{"formula": "RuAsBr", "sg": "P6̄m2, no. 187", "xc": "rev-vdW-DF2", "average volume per atom [Å³ per atom]": 20.5}
{"formula": "SnSi3O8", "sg": "P2/m", "case": "on the lattice of GeSi3O8", "xc": "DFT-PBE", "calculated min. direct gap [eV]": 3.699}
{"formula": "CdGeAs2", "sg": "P3m1", "case": "at 2 GPa", "xc": "DFT (r2SCAN)", "calculated band gap [eV]": 0.00, "experimental value": "CdGeAs2 (I-42d) at ambient pressure: band gap 0.56 eV (295 K, infrared transmission)"}
{"formula": "Ga6Al2TeSe7", "sg": "P3m1", "xc": "PBE+D3(BJ)", "average volume per atom [Å³ per atom]": 25.2}
{"formula": "lead zirconate titanate 50/50", "sg": "P4mm, no. 99", "case": "(001)-plane biaxial strain: +2.4%, cell clamped out of plane", "xc": "GLLB-SC", "directional harmonic mean hole mass ⟨1/m_h*⟩⁻¹ [m_e]": 0.729}
{"formula": "Zr₂CN", "sg": "R3̄m, no. 166", "xc": "LAK", "near-Fermi-level density of states (DOS, window half-width ≈ 0.2 eV) [states/eV per atom]": 0.236, "⟨v_F⟩ [10⁵ m/s]": 8.626}
{"formula": "CrWN", "sg": "P4/nmm, no. 129", "xc": "RPBE", "remark": "doubtful: it includes the strain energy of another functional's geometry", "heat of formation [eV per atom]": -0.02}
{"formula": "Ge₂SiN₄", "sg": "P2₁/m, no. 11", "case": "biaxial ε_∥ = -0.75%, (001) plane", "xc": "DFT (LDA)", "energy relative to the unstrained structure [meV per atom]": 1.620, "average in-plane stress (σ_xx + σ_yy)/2 (tensile > 0) [GPa]": -3.095}
{"formula": "Hf4TiN5", "sg": "I4/mmm", "case": "-0.5% biaxial strain in the (001) plane", "xc": "DFT (r2SCAN)", "near-Fermi-level density of states (DOS, window half-width ≈ 0.2 eV) [states/eV per atom]": 0.331, "energy relative to the unstrained structure [meV per atom]": 1.222, "average in-plane stress (σ_xx + σ_yy)/2 (tensile > 0) [GPa]": -3.492}
{"formula": "NbTaLi₂O₆", "sg": "R3̄, no. 148", "case": "biaxial ε_∥ = +4.5%, (0001) plane", "xc": "DFT-PBEsol", "energy relative to the unstrained structure [meV per atom]": 29.10, "average in-plane stress (σ_xx + σ_yy)/2 (tensile > 0) [GPa]": 9.483}
{"formula": "TaTlO₄", "sg": "Cmc2₁, no. 36", "case": "(001)-plane biaxial strain: +1.6%, cell clamped out of plane", "xc": "DFT-PBE", "energy relative to the unstrained structure [meV per atom]": 5.925, "average in-plane stress (σ_xx + σ_yy)/2 (tensile > 0) [GPa]": 4.343}
{"formula": "ZnSn₂CdO₄", "sg": "Imm2, no. 44", "case": "pressure: 3 GPa", "xc": "DFT (LDA)", "remark": "doubtful", "directional harmonic mean hole mass ⟨1/m_h*⟩⁻¹ [m_e]": 0.321}
{"formula": "AlIn₃O₆", "sg": "R3, no. 146", "xc": "DFT-PBE", "shear modulus (VRH average) [GPa]": 72.31, "aggregate Young's modulus Y (VRH) [GPa]": 189.0, "elastic stiffness constant C11 [GPa]": 295.8, "elastic stiffness constant C12 [GPa]": 140.4, "elastic stiffness constant C13 [GPa]": 97.93}
{"formula": "Sn₂Si₇C", "sg": "P1, no. 1", "case": "biaxial ε_∥ = -1.2%, (001) plane", "xc": "DFT-PBEsol", "remark": "doubtful: it relaxed to a cell whose proportions differ from the given one's by over 8%", "average volume per atom [Å³ per atom]": 19.5}
{"formula": "Al₂GaPt₂", "sg": "P3m1, no. 156", "xc": "DFT-PBE", "average volume per atom [Å³ per atom]": 16.5}
{"formula": "iron trichloride", "case": "two-dimensional crystal", "xc": "DFT-PBE", "maximum spin magnetic moment on a single atom [μ_B]": 3.798}